First-principles data

Formula	Symmetry	Case	lab value	Theory	Remark	Result
Er6Mn22Al	Fm-3m	-	-	DFT-PBE	-	volume per atom 14.8 Å³ per atom
CoNiSi2	#31	-2% isotropic strain within the (100) plane	-	DFT (LDA)	-	density of electronic states g(E) within roughly 0.2 eV on either side of the Fermi level 0.326 states/eV per atom
chalcopyrite ZnGeAs2	I-42d	-	band gap = 1.16 eV (thermal gap, extrapolated to 0 K, conductivity)	HSE06@PBE	-	computed direct gap Eg,dir 0.914 eV
SnPbSeTe	-	atomically thin sheet	-	PET-OMat-S (machine-learned potential)	doubtful: it includes the strain energy of another functional's geometry	ΔEf -0.37 eV/atom
MgHf2Nb	Pmm2	-	-	DFT-PBE	without LO-TO splitting	highest phonon wavenumber at q = 0 (without LO–TO splitting) 259 cm⁻¹
TiSi2O6	C222	at 3 GPa	-	rigid-ion Morse (force field)	-	volume per atom 15.1 Å³ per atom
CoCuAl2	#123	pressure: 4 GPa	-	SevenNet-l3i5 (machine-learned potential)	doubtful: it relaxed to a cell whose proportions differ from the given one's by over 8%	wavenumber of the lowest-lying optical phonon at the Brillouin zone centre (negative if imaginary) 131.8 cm⁻¹
L12 Ag3Mg	#221	-	-	revPBE	-	average vF 11.93 10⁵ m/s
ordered In0.5Ga0.5N	#156	-	In0.5Ga0.5N (alloy, wurtzite, P63mc): band gap = 1.75 eV (film, 295 K, optical absorption)	HSE06@PBE	-	computed band gap 1.26 eV
ordered In0.5Al0.5Sb	#156	+1.2% isotropic strain within the (0001) plane	-	DFT-PBE	without LO-TO splitting	highest phonon wavenumber at q = 0 (without LO–TO splitting) 293 cm⁻¹
wurtzite ZnS	-	-	volume = 19.81 Å³/atom (diffraction)	MS2	-	volume per atom 19.6 Å³ per atom
Cs2NaLaCl6	#123	pressure: 8 GPa	-	DFT (LDA)	-	electron effective mass 1.06 m0
YZnGaO4	#160	-0.8% isotropic strain within the (10-10) plane	-	DFT-PBEsol	-	E(ε) − E(0) 1.385 meV per atom; mean in-plane stress σ∥ (positive = tensile) -1.842 GPa
NbSiC2	#156	-0.8% isotropic strain within the (0001) plane	-	DFT-PBE	-	a-axis lattice constant 3.196 angstrom; c-axis length 16.62 angstrom; mass per unit volume 4.914 g/cm^3; mean distance to the closest neighbouring atom 1.963 angstrom; minimum distance from C to its nearest neighbors 1.901 angstrom; longest C–neighbour distance in the first coordination sphere 2.166 angstrom
half-Heusler DyPtBi	-	+1% biaxial strain in (001), no Poisson relaxation	-	AM05+U	doubtful: the cells may be in different spin or electronic states, so their differences needn't come from the stated change	density of electronic states g(E) within roughly 0.2 eV on either side of the Fermi level 0.107 states/eV per atom; spin polarization around the Fermi energy -34.22 %; maximum spin magnetic moment on a single atom 4.967 Bohr magnetons
VMoSe4	#11	same cell size and shape as WMoSe4	-	DFT-PBE	-	magnetic moment per atom 0.14 μB per atom
TiNbCo4	#216	-	-	DFT-PBEsol	-	volume per atom 12.0 Å³ per atom
A15 Ta3Ge	Pm-3n	-	-	DFT-r2SCAN	-	density of electronic states g(E) within roughly 0.2 eV on either side of the Fermi level 1.011 states/eV per atom
ordered PbS0.5Se0.5	#166	-	-	DFT-PBEsol	-	elastic stiffness coefficient c44 50.26 GPa; Poisson's ratio (Voigt–Reuss–Hill average) 0.264; vL (polycrystal) 3.538 km/s; polycrystalline transverse sound velocity 2.003 km/s; elastic Debye temperature θD 219.6 K
In2PAs	P-4m2	-	-	PBE+D3(BJ)	-	energy relative to the Cm phase 1.61 meV per atom
MoSiC2	#156	-	-	PET-MAD-S 1.6 (machine-learned potential)	-	bulk elastic modulus 215 GPa
Ba2TiSnO6	#123	-0.8% isotropic strain within the (100) plane	-	DFT-r2SCAN	-	E(ε) − E(0) 1.848 meV per atom; mean in-plane stress σ∥ (positive = tensile) -2.799 GPa
GdCdBi2	P6/mmm	-	-	PBE+U	-	a-axis lattice constant 13.83 angstrom; c-axis length 4.443 angstrom
BaSnS2	#166	-	-	DFT (LDA)	-	ΔEf -1.31 eV/atom
RhAl2	#123	-	-	DFT-PBEsol	-	density of electronic states g(E) within roughly 0.2 eV on either side of the Fermi level 0.414 states/eV per atom; average vF 7.339 10⁵ m/s
ordered InP0.25As0.75	#38	-	-	DFT (LDA)	-	computed band gap 0.00 eV
GaPO4	#82	+3.6% axial strain in the [110] direction	unstrained GaPO4 (P3121): band gap = 7.1 eV	DFT-PBEsol	-	computed direct gap Eg,dir 4.987 eV
ScB2N3	#194	same cell size and shape as AlB2N3	-	rev-vdW-DF2	-	density of electronic states g(E) within roughly 0.4 eV on either side of the Fermi level 0.224 states/eV per atom
Li2Pb	Fm-3m	-	-	SCAN	doubtful	density of electronic states g(E) within roughly 0.2 eV on either side of the Fermi level 0.598 states/eV per atom
WSSe	-	sheet	-	DFT-PBEsol	-	computed band gap 1.81 eV
Zn4GeSiO8	#82	+1.5% axial strain in the [100] direction	-	rigid-ion Morse (force field)	-	volume per atom 11.7 Å³ per atom
MnFePt6	#139	-	-	DFT-PBEsol	-	volume per atom 14.4 Å³ per atom